Within DFT (PBEsol), NiPt$_{2}$CoSi$_{2}$ [R3m] (ε$_{biax}$ = -0.75% in the (0001) plane) is found to have a density of electronic states g(E) within roughly 0.2 eV on either side of the Fermi level of 0.325 states/eV per atom, a total energy per atom referenced to zero strain of 1.065 meV per atom and an average in-plane stress (σ$_{xx}$ + σ$_{yy}$)/2 (tensile > 0) of -1.781 GPa.

monoclinic Ga2S3 [Cc] (+1.2% biaxial strain in the (001) plane) was studied in DFT (PBEsol) (remark: without LO-TO splitting), where its highest phonon wavenumber at q = 0 (without LO–TO splitting) equals 391 cm-1. In the lab, unstrained Ga2S3 (Cc) shows a highest zone-centre phonon of 407 cm⁻¹ (powder, Raman scattering).

GaIn$_{2}$P$_{3}$ [P3m1] was studied in r2SCAN meta-GGA, where its V/N equals 23.9 Å3/atom.

Within vdW-DF-cx, Au$_{3}$Ba [R-3m] is found to have an E$_{f}$ of -0.51 eV per atom.

Within r2SCAN meta-GGA, Na2BeGeSeS3 [P1] is found to have an electron band mass of 2.06 m₀.

Rb$_{2}$AsF$_{5}$ [I4mm] (lattice parameters set to Cs$_{2}$AsF$_{5}$ values) was studied in HSE06 hybrid DFT, where its mean nearest-neighbour distance equals 2.179 Å and its average Rb-site bond length (10 nearest neighbors) equals 3.239 Å.

InCdTi$_{10}$ [C2/m] (uniaxially strained by -1% along [100]) was studied in PET-OMAD-S (machine-learned potential) (remark: doubtful: it relaxed to a cell whose proportions differ from the given one's by over 8%), where its wavenumber of the lowest-lying optical phonon at the Brillouin zone centre (negative if imaginary) equals 84.44 cm-1.

Within BEEF-vdW, Cu2AuBiSe4 [I-42m] is found to have an E$_{f}$ of -0.11 eV per atom.

CaCo$_{2}$SiSn [I4mm] was studied in r2SCAN+rVV10, where its V/N equals 16.9 Å3/atom.

Ti$_{2}$N [P-3m1] (lattice parameters set to Hf$_{2}$N values) was studied in r2SCAN meta-GGA (remark: without LO-TO splitting), where its highest phonon wavenumber at q = 0 (without LO–TO splitting) equals 448 cm-1.

RuMgO$_{4}$ [Pnc2] was studied in DFT (PBEsol), where its density of electronic states g(E) within roughly 0.4 eV on either side of the Fermi level equals 0.620 states/eV per atom.

CoRuZrSc [P4mm] (ε$_{biax}$ = -2.4% in the (100) plane) was studied in optPBE-vdW, where its density of electronic states g(E) within roughly 0.2 eV on either side of the Fermi level equals 0.457 states/eV per atom, its average electron speed at the Fermi level equals 3.454 10⁵ m/s, its total energy per atom referenced to zero strain equals 19.57 meV per atom and its average in-plane stress (σ$_{xx}$ + σ$_{yy}$)/2 (tensile > 0) equals -7.614 GPa.

Bi$_{4}$Sr$_{4}$Rb$_{3}$K [I4mm] (ε$_{biax}$ = +2.4% in the (001) plane) was studied in HSE06 hybrid DFT, where its V/N equals 49.0 Å3/atom.

Hf2MnIr [Fm-3m] was studied in WC, where its V/N equals 16.2 Å3/atom.

AcMgGeBr [R-3m] (external pressure of 0.5 GPa) was studied in r2SCAN+D3(BJ), where its theoretical direct band gap equals 1.309 eV.

Within MACE-MPA-0 (machine-learned potential), W$_{2}$P$_{3}$ [P-6m2] is found to have a polycrystalline shear modulus in the Voigt-Reuss-Hill approximation of 80.64 GPa, an isotropic Young's modulus in the Voigt–Reuss–Hill (VRH) scheme of 216.1 GPa, an elastic stiffness constant C$_{11}$ of 310.2 GPa, an elastic stiffness constant C$_{12}$ of 141.8 GPa, an elastic stiffness constant C$_{13}$ of 176.2 GPa and an elastic stiffness constant C$_{33}$ of 478.2 GPa.

Zr$_{2}$S$_{2}$SeTe [P3m1] was studied in rVV10, where its density of electronic states g(E) within roughly 0.2 eV on either side of the Fermi level equals 0.276 states/eV per atom.

Within r2SCAN meta-GGA, PbGe₂SSeTe [I4mm] is found to have a theoretical direct band gap of 0.763 eV.

Ni$_{2}$TiAs$_{2}$ [P-3m1] was studied in DFT (PBEsol) (remark: without LO-TO splitting), where its highest phonon wavenumber at q = 0 (without LO–TO splitting) equals 293 cm-1.

Within PBEsol+DMFT, Li$_{2}$MnSnSe$_{4}$ [I-4, No. 82] (biaxial ε$_{∥}$ = +1.5%, (001) plane) is found to have a largest lasting magnetic moment of any d shell in the paramagnetic regime of 4.810 μB and an instantaneous d-shell moment (maximum over sites) of 4.830 μB.

CoSn2 [Fm-3m] (-1% biaxial strain in the (001) plane) was studied in DFT (PBEsol), where its wavenumber of the lowest-lying optical phonon at the Brillouin zone centre (negative if imaginary) equals 142.3 cm-1.

Within r2SCAN meta-GGA, NaCl-type CdS (uniaxially strained by -0.5% along [110]) is found to have a density ρ of 5.908 g/cm³, a mean nearest-neighbour distance of 2.725 Å, a d$_{min}$(S–first shell) of 2.725 Å, a longest S–X distance (X = first-shell neighbor) of 2.733 Å and a mean transverse normal strain of 0.150 %. Experiment gives unstrained CdS (wurtzite, zincblende) a density of 4.82 g/cm³ (300 K).

Ti2GaN [R-3m] was studied in HISS, where its theoretical VBM–CBM gap equals 0.00 eV.

Rh$_{3}$As$_{2}$ [P-4m2] was studied in optPBE-vdW, where its V/N equals 16.0 Å3/atom.